Calculated properties

formula & symmetry & system & functional & remark & result & observed \\
\hline
orthorhombic Zr$_2$TiN & Immm, #71 & - & GGA-PBEsol & - & average DOS within approximately ±0.2 eV of the Fermi level 0.764 states/eV per atom; ⟨v$_F$⟩ 2.934 10⁵ m/s; Hill shear modulus 70.54 GPa; Young's modulus E in the Hill approximation 182.7 GPa; Voigt-Reuss-Hill Poisson ratio ν$_{VRH}$ 0.295; polycrystalline longitudinal elastic wave velocity v$_l$ 6.275 km s⁻¹ & - \\
orthorhombic GaLa$_3$Mg$_2$ & Cmmm, #65 & - & SG4 & doubtful: the average over energy may be far from the value at the Fermi level itself, and can even change the other way & average DOS within approximately ±0.2 eV of the Fermi level 1.012 states/eV per atom & - \\
orthorhombic Al$_2$GaIr & Cmcm, #63 & - & r²SCAN & - & average DOS within approximately ±0.2 eV of the Fermi level 0.238 states/eV per atom & - \\
cubic Pd$_3$Mn & Pm$\bar{3}$m, #221 & in the unit cell of MnNi$_3$ & WC & - & average DOS within approximately ±0.2 eV of the Fermi level 1.002 states/eV per atom; ⟨v$_F$⟩ 3.276 10⁵ m/s; DOS spin polarization near E$_F$ 46.18 %; max. atomic spin moment m$_s$ 3.154 μB & unstrained Pd3Mn (I4/mmm): ordered moment 4 μB (powder, for Mn, neutron diffraction) \\
Ta3In & P4/mmm & - & GAM & - & average DOS within approximately ±0.2 eV of the Fermi level 0.616 states/eV per atom; ⟨v$_F$⟩ 3.888 10⁵ m/s & - \\
tetragonal PdPt$_2$Y & P4/mmm, #123 & - & DFT-LDA & - & average DOS within approximately ±0.2 eV of the Fermi level 0.724 states/eV per atom; ⟨v$_F$⟩ 3.817 10⁵ m/s & - \\
TiFe2Ga & Fm-3m & - & MS2 & - & average DOS within approximately ±0.2 eV of the Fermi level 0.949 states/eV per atom; ⟨v$_F$⟩ 1.930 10⁵ m/s; DOS spin polarization near E$_F$ -72.36 %; max. atomic spin moment m$_s$ 0.523 μB & - \\
La7In & Fm-3m & +4.5% uniaxial strain along [110], other dimensions held & HISS & - & average DOS within approximately ±0.2 eV of the Fermi level 1.221 states/eV per atom; strain-induced change in total energy 10.03 meV/atom; axial stress under uniaxial loading (tensile positive) 1.895 GPa & - \\
tetragonal ZnBa$_4$ & I4/m, #87 & - & r²SCAN+SOC & - & average DOS within approximately ±0.2 eV of the Fermi level 1.140 states/eV per atom & - \\
monoclinic Al$_6$ZnCa$_2$ & C2/m, #12 & - & GGA-PBEsol & - & average DOS within approximately ±0.2 eV of the Fermi level 0.376 states/eV per atom; Hill shear modulus 35.55 GPa; Young's modulus E in the Hill approximation 89.26 GPa; Voigt-Reuss-Hill Poisson ratio ν$_{VRH}$ 0.255; polycrystalline longitudinal elastic wave velocity v$_l$ 6.126 km s⁻¹; polycrystalline transverse sound velocity 3.512 km s⁻¹ & - \\
tetragonal AlZn$_3$Ca & I4mm, #107 & P = 2 GPa & r²SCAN+D3(BJ)+SOC & - & average DOS within approximately ±0.2 eV of the Fermi level 0.378 states/eV per atom & - \\
monoclinic Ti$_3$TaSi$_4$ & Pm, #6 & - & r²SCAN & - & average DOS within approximately ±0.2 eV of the Fermi level 0.469 states/eV per atom & - \\
cubic Ba$_2$Sb & Fm$\bar{3}$m, #225 & in the unit cell of Ba$_2$As & r²SCAN+D3(BJ) & - & average DOS within approximately ±0.2 eV of the Fermi level 0.641 states/eV per atom; ⟨v$_F$⟩ 3.821 10⁵ m/s; unscreened plasma energy averaged over polarisation directions 2.623 eV; directionally averaged resistivity–mean free path product 31.03 10⁻¹⁶ Ω m² & - \\
ZrV2N & P4/nmm & - & rSCAN & - & average DOS within approximately ±0.2 eV of the Fermi level 0.833 states/eV per atom & - \\
rhombohedral TaVC & R3m, #160 & - & HSE & - & average DOS within approximately ±0.2 eV of the Fermi level 0.491 states/eV per atom; ⟨v$_F$⟩ 3.038 10⁵ m/s & - \\
orthorhombic Ta$_4$CN$_3$ & Cmm2, #35 & - & r²SCAN & - & average DOS within approximately ±0.2 eV of the Fermi level 0.410 states/eV per atom & - \\
TaO & R-3m & - & TM & - & average DOS within approximately ±0.2 eV of the Fermi level 0.428 states/eV per atom; ⟨v$_F$⟩ 7.756 10⁵ m/s & - \\
L12 Rh$_3$Ta & - & - & r²SCAN+SOC & - & average DOS within approximately ±0.2 eV of the Fermi level 0.486 states/eV per atom; ⟨v$_F$⟩ 5.557 10⁵ m/s & - \\
NbWAl & Imma & - & LDA (VWN) & - & average DOS within approximately ±0.2 eV of the Fermi level 0.657 states/eV per atom & - \\
trigonal MoZrSe$_3$Te & P3m1, #156 & - & revTPSS & - & average DOS within approximately ±0.2 eV of the Fermi level 0.338 states/eV per atom & - \\
W4Al3 & I4/mmm & - & vdW-DF-cx & - & average DOS within approximately ±0.2 eV of the Fermi level 0.489 states/eV per atom & - \\
merenskyite (PdTe$_2$) & - & -1% uniaxial deformation along [11$\bar{2}$0] & MS1 & - & average DOS within approximately ±0.2 eV of the Fermi level 0.463 states/eV per atom; ⟨v$_F$⟩ 6.773 10⁵ m/s; strain-induced change in total energy 0.709 meV/atom; axial stress under uniaxial loading (tensile positive) -0.887 GPa & - \\
tetragonal RuIrLa$_4$Ca$_4$ & I4/mmm, #139 & +1% (001) biaxial strain & mBEEF & - & average DOS within approximately ±0.2 eV of the Fermi level 0.759 states/eV per atom & - \\
tetragonal GaAuNi$_2$ & P4/mmm, #123 & +2.4% equibiaxial strain in (001), other strain components zero & HSE12s & - & average DOS within approximately ±0.2 eV of the Fermi level 0.189 states/eV per atom; ⟨v$_F$⟩ 4.922 10⁵ m/s; strain-induced change in total energy 15.94 meV/atom; mean in-plane normal stress in the tension-positive convention 7.765 GPa & - \\